First-principles data

r2SCAN meta-GGA gives CaDy2Ta2WN6 (Pnma, no. 62) a D_calc of 11.16 g cm⁻³, a ΔE vs. competing phases of 76 meV/atom and a DOS(E_F) of 0.17 per eV per atom.

r2SCAN+rVV10 gives Pt3S2 (Cmmm) a K_0 of 144 GPa.

r2SCAN meta-GGA predicts that the (21-31) face of Sc4Ti3O12 (R3m, no. 160) has an E_surf of 1.07 J m⁻².

r2SCAN meta-GGA gives ordered Hg0.5Zn0.5Te (Pna2_1, no. 33) a volume of 31.8 Å^3/atom.

r2SCAN meta-GGA gives NiRh3Be16Al4 (P-43m, no. 215) a phonon-limited resistivity at 300 K along the most conductive direction (r2SCAN) of 41.33 uOhm cm, a resistivity ratio of the least conductive to the most conductive direction at the r2SCAN level of 1.00, a ρ_ph(77 K) from Ziman's formula with r2SCAN of 2.84 uOhm cm, a phonon-limited temperature coefficient of resistivity α (300 K) of 0.501 % per K, a Drude relaxation time at 300 K (r2SCAN) of 18.9 fs and a r2SCAN plasma frequency of 2.50 eV.

G0W0 with spin-orbit coupling gives MgZnO2 (P-6m2) a calculated electronic band gap of 3.67 eV. In the lab, MgZnO2 (alloy, P63mc) shows a band gap of 4.5 eV (film).

r2SCAN+rVV10 gives B3 aluminium antimonide a max. principal κ_L (300 K, BTE, r2SCAN) of 56.30 W m-1 K-1.

r2SCANh predicts that SrHg3Ti4O12 (R3, no. 146) has a formation enthalpy of -2.46 eV atom⁻¹.

HSE06+D3 gives aleksite (PbBi2Te2S2) (R-3m, no. 166) a net spin moment of 0.00 μB/atom.

r2SCAN+rVV10 predicts that the (101) face of calcium-ferrite-type CaCo2O4 (no spin) has an E_surf of 2.38 J m⁻².

r2SCAN meta-GGA gives KCu6Se2 (P4/mmm, no. 123) a formation enthalpy of -0.32 eV atom⁻¹.

r2SCAN meta-GGA gives the (0001) face of AlSn2NbO6 (R3, no. 146) an E_surf of 0.03 J m⁻².

HSE06 hybrid DFT gives NaCaTi2W2Co4GeAs5 (Pm, no. 6) a calculated smallest direct gap of 0.83 eV.

HSE06 hybrid DFT gives Cs2TlSbTe3 (P2_13, no. 198) a net spin moment of 0.00 μB/atom.

r2SCAN meta-GGA gives Mo2Ga2C (P63/mmc) a volume of 14.4 Å^3/atom.

HSE06 hybrid DFT gives LaAlTeO6 (P-6c2, no. 188) a calculated electronic band gap of 5.55 eV.

HSE06 hybrid DFT predicts that LuWB4 (Pbam) has a net spin moment of 0.00 μB/atom.

r2SCAN meta-GGA predicts that MgPdSn (F-43m, no. 216) has a volume of 20.8 Å^3/atom.

r2SCAN meta-GGA predicts that CaHg3BrF (P4/nmm, no. 129) has a D_calc of 8.17 g cm⁻³, a cohesive energy (E_coh) of 2.57 eV atom⁻¹ and a DOS(E_F) of 0.09 per eV per atom.

r2SCAN meta-GGA predicts that Y2NbRu2 (Fdd2, no. 43) has a D_calc of 7.34 g cm⁻³, a ΔE vs. competing phases of 62 meV/atom, a cohesive energy (E_coh) of 5.73 eV atom⁻¹ and a DOS(E_F) of 0.92 per eV per atom.

r2SCAN+rVV10 gives GaSe (P-6m2) a K_0 of 32 GPa. In experiments on it, the bulk modulus is 28.6 GPa (the Reuss average, which is a lower bound, from measured elastic constants).

r2SCAN, for the best-conducting or the mean polarisation predicts that Cs2GeH3 (P3m1) has a lowest plasmon energy (best-conducting or mean polarization) of 1.46 eV.

HSE06 hybrid DFT predicts that CdBe4Te5 (P-4m2, no. 115) has a calculated smallest direct gap of 2.31 eV.

r2SCAN meta-GGA predicts that Cs2K4Pd3C6 (C222_1, no. 20) has a D_calc of 3.48 g cm⁻³, a ΔE vs. competing phases of 25 meV/atom and a cohesive energy (E_coh) of 4.22 eV atom⁻¹.